First-principles data

- Ta$_{12}$FeOs$_3$ (I4/mmm, #139): MACE-MPA-0 (machine-learned potential) G$_{Hill}$ 90.99 GPa, VRH Young's modulus 247.1 GPa, C11 405.6 GPa, C12 245.8 GPa, C13 221.0 GPa, C33 422.7 GPa
- TlAlO$_2$ (Ima2, #46): PBEsol conduction-band effective mass 0.51 m_e
- BaHSI (P6$_3$mc, #186): LDA (remark: without LO-TO splitting) maximum zone-center phonon frequency (no LO-TO splitting) 2535 cm⁻¹
- MgZrNi$_2$ (Fm-3m, #225): PBEsol+DMFT highest long-lived on-site d-electron moment in the paramagnetic (PM) phase 0.089 μB, largest instantaneous d-shell magnetic moment 0.993 μB, mass enhancement m*/m 1.236
- MnPdN$_2$ (I-42d, #122), under uniaxial strain of -2.4% in the [100] direction: PBEsol volume per atom 10.8 Å^3/atom
- ordered Hf$_{0.25}$Zr$_{0.25}$Ti$_{0.5}$SSe (C2/m, #12): rev-vdW-DF2 average DOS within approximately ±0.4 eV of the Fermi level 0.354 states/eV per atom
- Ag$_{12}$Sn$_2$BiAs (I4/mmm, #139): PBEsol average DOS within approximately ±0.4 eV of the Fermi level 0.282 states/eV per atom
- HfNbS$_4$ (P-3m1, #164): LDA (remark: doubtful: it includes the strain energy of another functional's geometry) formation energy -1.41 eV atom⁻¹
- ReRuFeAl (F-43m, #216): PBEsol formation energy -0.10 eV atom⁻¹
- PdPt4 (C2/m), at 12 GPa: r2SCAN a-axis lattice constant 9.111 angstrom, unit-cell edge length b 2.743 angstrom, c-axis length 6.721 angstrom, crystallographic density D$_x$ 20.15 g/cm³, avg. NN distance r$_{NN}$ 2.727 angstrom, distance from palladium to the closest atom in its first coordination shell 2.736 angstrom
- pyrite-type SiN$_2$, under uniaxial strain of +1.2% in the [001] direction: r2SCAN volume per atom 7.4 Å^3/atom
- UAu$_2$ (Cmmm, #65), biaxially strained by +1% in the (001) plane: HSE06 (remark: doubtful: the result may have an error that comes from the set-up or the analysis) maximum site-projected spin moment 2.524 μB [experimental value: unstrained UAu2 (P6/mmm): ordered moment = 1 μB (for U, 2 K, magnetometry and neutron diffraction)]
- ordered Hf$_2$Te$_{0.5}$S$_{0.5}$ (Amm2, #38): PET-OMAD-S (machine-learned potential) formation energy -0.75 eV atom⁻¹
- Heusler Co$_2$FeGe (Fm-3m, #225): HSEsol bulk elastic modulus 219 GPa
- CN$_6$O (Pnma, #62), at p = 2 GPa: rev-vdW-DF2 50th-percentile optical transition energy 6.079 eV
- TaWFe$_4$ (P-3m1, #164): PBEsol (remark: doubtful) calculated band gap 0.00 eV
- TaTi3Bi2P2 (P3m1): LDA bulk elastic modulus 130 GPa
- Ru6Rh4CuNi (P3m1): HSE06 calculated band gap 0.00 eV
- Zr$_4$Ni$_5$Au$_3$Sn$_4$ (P-43m, #215): vdW-DF2 formation energy -0.26 eV atom⁻¹
- wurtzite ZnS, biaxially strained by -3% in the (11-20) plane: HSE06 calculated smallest direct gap 3.512 eV [experimental value: unstrained ZnS (2H, P63mc): band gap = 3.91 eV (2 K, gap at Gamma)]
- CsSnBr3 (P4/mbm): HSE06 a-axis lattice constant 8.208 angstrom, c-axis length 5.901 angstrom, crystallographic density D$_x$ 4.104 g/cm³, avg. NN distance r$_{NN}$ 3.118 angstrom, distance from cesium to the closest atom in its first coordination shell 3.800 angstrom, distance from cesium to the furthest atom in its first coordination sphere 4.104 angstrom [experimental value: a = 8.179, c = 5.819 Å (270 K, synchrotron X-ray powder diffraction)]
- URh2Ga2 (Fmmm): r2SCAN (remark: doubtful) bulk elastic modulus 129 GPa
- VNi$_2$Te$_6$ (C2/m, #12), at p = 6 GPa: rVV10 calculated band gap 0.00 eV
- ZrCoGa$_2$ (Cmcm, #63): HSE06 (remark: without LO-TO splitting) maximum zone-center phonon frequency (no LO-TO splitting) 269 cm⁻¹